Calculated properties

RhErB4 [Pbam] | r²SCAN | bulk modulus B 227 GPa
CuPtRhTi [Pmmm] | r²SCAN | bulk modulus B 225 GPa
Sr2SiSe2S2 [P2_1/m] | r2SCAN+rVV10 | bulk modulus B 40 GPa
K4GeO3N2H4 [P2_1/c] | r²SCAN | bulk modulus B 27 GPa
CuPtHfSc [F-43m] | r²SCAN | bulk modulus B 146 GPa
AlPd3Sc2 [P-3m1] | r²SCAN | bulk modulus B 134 GPa
AgPd6V [P4/mmm] | r²SCAN | bulk modulus B 171 GPa
Li4TcH5 [I4/m] | r²SCAN | bulk modulus B 53 GPa
CsH [Pm-3m] | r2SCAN+rVV10 | bulk modulus B 16 GPa [experiment: bulk modulus 14.2 GPa (8-coordinate, high-pressure phase)]
Ga2S3 [R-3m] | r2SCAN+rVV10 | bulk modulus B 47 GPa [experiment: Ga2S3 (Cc): bulk modulus 47 GPa (powder, high-pressure X-ray diffraction)]
Y3RhPd2 [P4/mmm] | r²SCAN | bulk modulus B 102 GPa
Sn2Mg2SrBa [P-3m1] | r²SCAN | bulk modulus B 30 GPa